Calculations on a neutral Si-on-Ge antisite (site 7 of 8) in SnSi7Ge8 in Pm (32-atom cell) with DFT (PBE) yield a calculated width of the largest electronic gap close to E$_{F}$ of 0.234 eV and a calculated energy separation between the highest filled and lowest empty states of 0.234 eV. With RPBE, we obtain for an atomically thin sheet of tungsten telluride a calculated width of the largest electronic gap close to E$_{F}$ of 1.271 eV and a calculated energy separation between the highest filled and lowest empty states of 1.271 eV. With DFT (r2SCAN), we obtain for Sr$_{3}$AlAs$_{3}$ in No. 64 a calculated width of the largest electronic gap close to E$_{F}$ of 1.305 eV and a calculated energy separation between the highest filled and lowest empty states of 1.305 eV. With HSE06@PBE, we obtain for W2SSe3 in P3m1 a calculated width of the largest electronic gap close to E$_{F}$ of 1.279 eV and a calculated energy separation between the highest filled and lowest empty states of 1.279 eV. With r²SCANh, we obtain for a Li dopant on a Be site (Li$_{Be}$) in α-quartz beryllium fluoride (5.56% Li substitution) a calculated width of the largest electronic gap close to E$_{F}$ of 9.166 eV, a calculated energy separation between the highest filled and lowest empty states of 0.493 eV, a cell spin magnetic moment of 1 μB and a largest single-site spin moment (m$_{max}$) of 0.190 μB. With DFT (PBEsol), we obtain for Cd$_{2}$Zn$_{2}$S$_{3}$Se in No. 6 a calculated width of the largest electronic gap close to E$_{F}$ of 1.124 eV and a calculated energy separation between the highest filled and lowest empty states of 1.124 eV. With rev-vdW-DF2, we obtain for Ga$_{2}$BiSe$_{4}$ in No. 126 a calculated width of the largest electronic gap close to E$_{F}$ of 1.892 eV and a calculated energy separation between the highest filled and lowest empty states of 1.892 eV. With DFT (r2SCAN), we obtain for Zr$_{3}$Hf$_{3}$N$_{8}$ in No. 44 a calculated width of the largest electronic gap close to E$_{F}$ of 1.099 eV and a calculated energy separation between the highest filled and lowest empty states of 1.099 eV. With SCAN, we obtain for calcium lanthanum sulfide in No. 122 a calculated width of the largest electronic gap close to E$_{F}$ of 2.569 eV and a calculated energy separation between the highest filled and lowest empty states of 2.569 eV. In the lab, CaLa2S4 (Th3P4 type, I-43d) shows a band gap of 2.7 eV (powder). With PBE0@PBE, we obtain for neutral Sn on the Ge site (Sn$_{Ge}$) in Mg$_{2}$SnGeO$_{6}$ in No. 146 (40-site supercell) a calculated width of the largest electronic gap close to E$_{F}$ of 5.341 eV and a calculated energy separation between the highest filled and lowest empty states of 5.341 eV. With HSE06@PBE, we obtain for an atomically thin sheet of W$_{2}$MoS$_{5}$Se a calculated width of the largest electronic gap close to E$_{F}$ of 2.198 eV and a calculated energy separation between the highest filled and lowest empty states of 2.198 eV. With hybrid DFT (HSE06), we obtain for sodium iodide in No. 225 a calculated width of the largest electronic gap close to E$_{F}$ of 4.782 eV and a calculated energy separation between the highest filled and lowest empty states of 4.782 eV. Measurements on NaI (Fm-3m) find a band gap of 5.9 eV (300 K, Tl-activated scintillator). With hybrid DFT (HSE06), we obtain for a neutral Y vacancy (site 1 of 2) in Sc2Y3AlN6 in P2/m (24-atom cell) a calculated width of the largest electronic gap close to E$_{F}$ of 0.788 eV, a calculated energy separation between the highest filled and lowest empty states of 0.000 eV, a cell spin magnetic moment of 3 μB and a largest single-site spin moment (m$_{max}$) of 0.365 μB. Calculations on a N dopant on an O site (N$_{O}$) in MgZnO$_{2}$ in No. 166 (1 out of 14) with optB86b-vdW yield a calculated width of the largest electronic gap close to E$_{F}$ of 2.005 eV and a calculated energy separation between the highest filled and lowest empty states of 0.000 eV. As measured, Mg0.5Zn0.5O (alloy) has a band gap of 4.5 eV (film). Calculations on ZrGeO4 in F222 (under +1.5% of biaxial strain in the (110) plane (on the ordered crystal's own axes)) with HSE06@PBE yield a calculated width of the largest electronic gap close to E$_{F}$ of 4.840 eV and a calculated energy separation between the highest filled and lowest empty states of 4.840 eV. Calculations on a neutral P vacancy (4-fold site) in KCd4P3 in R-3m (under -3% of biaxial strain in the (0001) plane, 32-atom cell) with hybrid DFT (HSE06) yield a calculated width of the largest electronic gap close to E$_{F}$ of 0.566 eV and a calculated energy separation between the highest filled and lowest empty states of 0.000 eV. Calculations on mixed-valence perovskite CsAuCl$_{3}$ with DFT (PBEsol) yield a calculated width of the largest electronic gap close to E$_{F}$ of 1.182 eV and a calculated energy separation between the highest filled and lowest empty states of 0.487 eV. With HSEsol, we obtain for K$_{2}$Pb$_{2}$Si$_{2}$O$_{7}$ in No. 147 a calculated width of the largest electronic gap close to E$_{F}$ of 4.161 eV and a calculated energy separation between the highest filled and lowest empty states of 4.161 eV. With hybrid DFT (HSE06), we obtain for Sn$_{3}$GeO$_{8}$ in No. 3 a calculated width of the largest electronic gap close to E$_{F}$ of 3.027 eV and a calculated energy separation between the highest filled and lowest empty states of 3.027 eV. Calculations on a neutral Ti vacancy (V$_{Ti}$) in Cd$_{2}$TiSnO$_{6}$ in No. 146 (40-site supercell) with hybrid DFT (HSE06) yield a calculated width of the largest electronic gap close to E$_{F}$ of 1.547 eV, a calculated energy separation between the highest filled and lowest empty states of 0.395 eV, a cell spin magnetic moment of 4 μB and a largest single-site spin moment (m$_{max}$) of 0.675 μB. Calculations on zinc blende scandium mononitride with hybrid DFT (HSE06) yield a calculated width of the largest electronic gap close to E$_{F}$ of 3.636 eV and a calculated energy separation between the highest filled and lowest empty states of 3.636 eV. As measured, ScN (Fm-3m) has a band gap of 0.9 eV. Calculations on Sn2S3Se in P3m1 with PBE0@PBE yield a calculated width of the largest electronic gap close to E$_{F}$ of 1.948 eV and a calculated energy separation between the highest filled and lowest empty states of 1.948 eV. Calculations on Cd substituting for Au in RbAu in Pm-3m (1 in 16) with RPBE+D3 yield a calculated width of the largest electronic gap close to E$_{F}$ of 0.319 eV and a calculated energy separation between the highest filled and lowest empty states of 0.000 eV. Calculations on a Te dopant on a Br site (Te$_{Br}$) in Cs$_{2}$SnBr$_{2}$I$_{4}$ in No. 139 (1 out of 8) with PBE0 (remark: doubtful) yield a calculated width of the largest electronic gap close to E$_{F}$ of 0.950 eV and a cell spin magnetic moment of 3 μB. When Cs2SnBr2I4 (alloy, Fm-3m) is measured, the optical gap is 1.4 eV (film, UV-vis-NIR absorption edge).